First-principles data

DFT-r2SCAN gives the (112) surface of Pd5SnSi (space group P4/mmm) a specific surface energy of 1.46 J/m².
DFT-r2SCAN gives Y4GaS3 (space group I4/mmm) (spin-orbit: if heavy) a line resistivity at 8 nm linewidth and 300 K (square cross-section, r2SCAN with any spin-orbit coupling correction) of 56.7 μΩ·cm.
r²SCAN+U gives LuCu3In2O6 (space group C2/m) an enthalpy of formation of -1.81 eV per atom.
In the lab, ZnS (F-43m) shows a formation enthalpy of -205.98 kJ/mol (sphalerite, 298.15 K). DFT-r2SCAN gives zinc blende ZnS (space group F-43m) an enthalpy of formation of -0.98 eV per atom.
r²SCAN+U predicts that Ag2CdNiO4 (space group P2/c) has a magnetization M of 0.00 μ_B/atom.
Measurements on Bi12SiO20 (I23) find a volume of 15.63 Å³/atom (diffraction). DFT-HSE06 predicts that Bi12SiO20 (space group I-4) has a volume of 16.4 A^3/atom.
DFT-r2SCAN predicts that GaAl3O6 (space group Cm) (temperature: 300, grain: 20) has a lattice thermal conductivity along [001] at 300 K obtained by solving the BTE with r2SCAN force constants of 20.20 W/(m·K).
DFT-r2SCAN predicts that melilite-type Na2LiBe2F7 (remark: without LO-TO splitting) has a highest optical phonon frequency at Γ of 929 cm⁻¹.
r²SCAN+U gives BiMnGaO5 (space group P-1) a calculated Eg (direct) of 1.40 eV.
r²SCAN+rVV10 gives Sb2SiO5 (space group Cmc2_1) a D_calc of 5.48 g/cm3, an energy relative to competing phases of 46 meV atom⁻¹ and a cohesion energy of 5.09 eV per atom.
r²SCAN+rVV10 predicts that the (010) surface plane of CsBaLaTe7 (space group Cmcm) has an E_vac − EF of 5.31 eV.
r²SCAN+rVV10 gives PbCdSiSe4 (space group Fdd2) (temperature: 300) a maximum directional lattice thermal conductivity at 300 K from the Boltzmann transport equation with r2SCAN of 0.52 W/(m·K), a mean κ_lat at 300 K with no phonon–isotope scattering (r2SCAN phonon BTE) of 0.44 W/(m·K), a 4-phonon to total scattering rate ratio for heat-carrying modes (phonon BTE, r2SCAN, 300 K) of 14.3 %, a phonon mean-free-path at a normalised accumulated thermal conductivity of 0.5 at 300 K (Peierls–Boltzmann equation, r²SCAN) of 41.4 nm, a BTE-calculated LTC along the a axis at 300 K using r2SCAN of 0.41 W/(m·K) and a b-axis lattice thermal conductivity at 300 K from the Boltzmann transport equation with r2SCAN of 0.40 W/(m·K).
r²SCAN+U predicts that Na2NiO2 (space group Cmc2_1) has an enthalpy of formation of -1.35 eV per atom.
DFT-r2SCAN gives Y2Au6Cd (space group Fmmm) an enthalpy of formation of -0.66 eV per atom.
DFT-r2SCAN predicts that Hf2O3 (space group P-4m2) has an electron-phonon resistivity at 300 K along the direction of highest conductivity of 98.74 μΩ·cm, an electrical resistivity anisotropy ratio (max/min) of 1.83, a phonon-limited resistivity at 77 K from the Ziman formula (r2SCAN) of 12.84 μΩ·cm, a r2SCAN phonon-limited TCR at 300 K of 0.411 % per K, a Drude relaxation time at 300 K (r2SCAN) of 9.1 fs and an unscreened plasma frequency ωp from the r²SCAN functional of 2.15 eV.
DFT-r2SCAN gives the (001) surface of Cs2Li2HfO4 (space group P42/mcm) (remark: perhaps lowered by a distortion) a specific surface energy of 1.24 J/m².